First-principles data

Compound	Symmetry	System	Method	Remark	Result	lab value
TiZrSi2	C2/m	-	DFT (PBEsol)	-	formation energy per atom -0.6 eV/atom	-
K3Ag3P2	R-3m	-	r²SCAN+D4	-	lowest Γ-point phonon frequency excluding acoustic modes (imaginary reported as negative) 69.21 1/cm; average ε_∞ 6.941; static refractive index n(0) averaged over directions 2.635	-
Sr3Ca3SnS8	R-3m	-	PET-OMAD-S (machine-learned potential)	-	formation energy per atom -1.8 eV/atom	-
cristobalite-type aluminum phosphate	I-4	-	DFT (PBEsol)	-	volume 16 Å³ per atom	AlPO4 (P3121): volume 12.89 Å³/atom (diffraction)
NbTaW	Imma	-	MACE-MPA-0 (machine-learned potential)	-	formation energy per atom 0.1 eV/atom	-
C38-type manganese aluminum germanide	-	biaxially strained by -2% in the (110) plane	DFT (r2SCAN)	-	relative change in the (110) interplanar spacing 0.910 %	-
Ti10PbSi	C2/m	-	DFT (LDA)	doubtful: it includes the strain energy of another functional's geometry	mixing energy relative to Ti5Si and Ti5Pb in the Cmmm structure 24.39 meV/atom	-
Li2GeSe2Te	Imm2	biaxially strained by +1.5% in the (001) plane	DFT (r2SCAN)	-	lowest Γ-point phonon frequency excluding acoustic modes (imaginary reported as negative) 60.66 1/cm; average ε_∞ 5.856; static refractive index n(0) averaged over directions 2.420	-
Ni2In3	P-3m1	-	DFT (r2SCAN)	-	volume 18 Å³ per atom	volume 17.65 Å³/atom (diffraction)
Mn2Ru4Al3In3	I4/mmm	-	PBEsol+DMFT	-	theoretical band gap E_g 0.0 eV	-
ZrPtGa2	Cmcm	-	HISS	-	volume 17 Å³ per atom	-
CaThI4Br2	C2	-	r²SCAN+D3(BJ)	-	average nearest-neighbor distance around I (CN = 2) 3.094 Å; average nearest-neighbor distance around Br (CN = 2) 2.873 Å	-
ZnO (zinc oxide)	-	-1% uniaxial strain parallel to [1-100]	HISS	-	volume 12 Å³ per atom	unstrained ZnO (P63mc): volume 11.90 Å³/atom (298 K, diffraction)
GaAl2PBi2	P3m1	in the unit cell of GaAl2PSb2	DFT (r2SCAN)	-	average nearest-neighbour interatomic distance 2.509 Å; ⟨d_NN⟩ (Bi site, 4-fold coordination) 2.643 Å	-
fergusonite lutetium niobate	C2/c	biaxially strained by +2% in the (001) plane	hybrid DFT (HSE06)	-	volume 12 Å³ per atom	-
LaInS2	P6_3/mmc	-	DFT (r2SCAN)	-	lowest Γ-point phonon frequency excluding acoustic modes (imaginary reported as negative) 31.01 1/cm	-
C6N4 (tetracyanoethylene)	P2_1/c	at 2 GPa	r²SCAN+D3(BJ)	-	volume 13 Å³ per atom	-
Be5Ti	P6/mmm	-	SevenNet-l3i5 (machine-learned potential)	-	G_H 78.89 GPa; E_VRH 189.9 GPa; single-crystal elastic constant C11 206.5 GPa; single-crystal elastic constant C12 90.84 GPa; single-crystal elastic constant C13 41.90 GPa; single-crystal elastic constant C33 204.4 GPa	-
Cu2In	P4/nmm	-	DFT (PBEsol)	-	theoretical band gap E_g 0.0 eV	-
SrZrAu2Zn2	P-3m1	-	PET-OMAD-S (machine-learned potential)	without LO-TO splitting	highest phonon wavenumber at q = 0 (without LO–TO splitting) 196 1/cm	-
hexagonal cadmium telluride	-	-1% uniaxial strain parallel to [0001]	DFT (LDA)	without LO-TO splitting	highest phonon wavenumber at q = 0 (without LO–TO splitting) 156 1/cm	unstrained CdTe (F-43m): highest zone-centre phonon 141 cm⁻¹ (Raman scattering)
La2Co2I	P-6m2	-	DFT (r2SCAN)	-	mass per unit volume 6.842 g/cm³; average nearest-neighbour interatomic distance 2.828 Å; cell length a 4.035 Å; unit-cell edge length c 8.995 Å; ⟨d_NN⟩ (Co site, 3-fold coordination) 2.330 Å	-
InVO4 (indium vanadate)	Cmcm	+1.6% [100] uniaxial strain, lateral dimensions fixed	DFT (r2SCAN)	-	theoretical direct gap E_g,dir 3.558 eV	-
Ba2SeSI2	C2	-	BLYP+D3	-	mixing energy relative to BaSI and BaSeI in the C2/m structure 7.592 meV/atom	-